crystal & space group & case & functional & remark & volume [Å³ per atom] & observed \\
\hline
sodium nickel oxide (NaNiO$_2$) & P6$_3$/mmc & - & RPBE & - & 12.5 & NaNiO2 (C2/m): volume 9.98 Å³/atom (diffraction) \\
InGaNAs & P3m1 & - & GGA-PBEsol & - & 18.9 & - \\
ZrTiC2 & Pmmn & - & GGA-PBE & - & 11.6 & - \\
Cu3ISn2N & R3m & - & GGA-PBEsol & - & 19.1 & - \\
ordered Ge$_{0.875}$Sn$_{0.125}$ & P3m1 & (0001) in-plane biaxial strain of +1% & PET-OMAD-S (machine-learned potential) & - & 24.6 & - \\
2H-Si$_{0.5}$Ge$_{0.5}$ & - & - & SCAN & - & 21.3 & - \\
InGaAl2P3As & Amm2 & Amm2 order with 50% unlike pairs & PET-MAD-S 1.6 (machine-learned potential) & - & 22.3 & - \\
ordered Ge$_{0.5}$Si$_2$Sn$_{0.5}$C$_2$ & P3m1 & - & GFN1-xTB (tight binding) & - & 13.6 & - \\
Zn2SSe & P3m1 & - & MACE-MPA-0 (machine-learned potential) & - & 22.0 & - \\
orthorhombic Ti$_2$N$_2$ClBr & No. 25 & +1.5% biaxial strain parallel to (001) & DFT-LDA & - & 16.8 & - \\
PbB$_2$CGe & Ima2 & at a pressure of 9 GPa & GGA-PBEsol & - & 14.1 & - \\
In$_6$AlAs$_7$ & Cm & [100] axis strained uniaxially by -1.6% & MACE-MPA-0 (machine-learned potential) & - & 28.6 & - \\
PtAg$_2$ & Fm$\bar{3}$m & - & r2SCAN meta-GGA & - & 20.0 & - \\
BeSc2P2S & P-6m2 & at 1.5 GPa & PET-MAD-S 1.6+D3(BJ) (machine-learned potential) & - & 20.5 & - \\
AlB2-type yttrium diboride & - & - & GGA-PBEsol & - & 11.8 & volume 12.12 Å³/atom (diffraction) \\
high tridymite (silica) & - & - & MACE-MPA-0 (machine-learned potential) & - & 17.3 & volume 15.23 Å³/atom (diffraction) \\
Ga$_2$AlSb$_3$ & P3m1 & - & PET-MAD-S 1.6 (machine-learned potential) & - & 29.1 & - \\
Zr$_4$O$_7$Te & Pmm2 & - & GGA-PBEsol & - & 14.1 & - \\
KScZr2O6 & P4/mmm & - & r2SCAN meta-GGA & - & 13.5 & - \\
ordered Ge$_{0.125}$Si$_{0.875}$ & R3 & (0001) in-plane biaxial strain of -4.5% & GGA-PBEsol & - & 17.3 & - \\
ordered Sc$_{0.5}$Ga$_{0.5}$N & P3m1 & - & revPBE & - & 13.5 & - \\
VWO5 & Pmn21 & +1.2% biaxial strain in the (001) plane & MACE-MPA-0 (machine-learned potential) & - & 13.7 & - \\
ordered W$_{0.5}$Mo$_{0.5}$S$_2$ & Pmma & - & r2SCAN+rVV10 & - & 18.1 & - \\
LuScSi2O7 & C2 & - & r2SCAN meta-GGA & - & 12.0 & - \\
LuV$_4$Co$_3$O$_{12}$ & C2/m & - & PBE+U & - & 10.3 & - \\
AlB2-type BaGa2 & P6/mmm & - & GGA-PBEsol & - & 27.9 & - \\
ordered Sc$_{0.5}$In$_{0.5}$N & R$\bar{3}$m & - & GGA-PBE & - & 12.3 & - \\
IrMn & P4/mmm & - & GGA-PBEsol & not the ground state & 12.4 & volume 13.53 Å³/atom (diffraction) \\
Y$_2$GeSiO$_7$ & Cm & [001] axis strained uniaxially by -0.75% & MACE-MPA-0 (machine-learned potential) & - & 13.9 & - \\
W$_7$Nb & P$\bar{4}$m2 & [100] axis strained uniaxially by +0.8% & GGA-PBEsol & - & 16.2 & - \\
ZrPtS2Se2 & Pm & - & PBE+D3(BJ) & - & 20.9 & - \\
SrVSb$_2$ & I4/mmm & (110) in-plane biaxial strain of +1% & MACE-MPA-0 (machine-learned potential) & - & 28.1 & - \\